* L12 zirconium trialuminide [Pm3̄m]: r2SCAN ΔEf -0.50 eV/atom [observed: ZrAl3 (D023 tetragonal (tI16), I4/mmm): formation enthalpy -206.4 kJ/mol (298 K, solution calorimetry in liquid Al)]
* SbBO₄ [I4₁/amd]: DD-RSH-CAM with spin-orbit coupling theoretical smallest vertical gap relative to the band gap Eg, both from DD-RSH-CAM 0.03 eV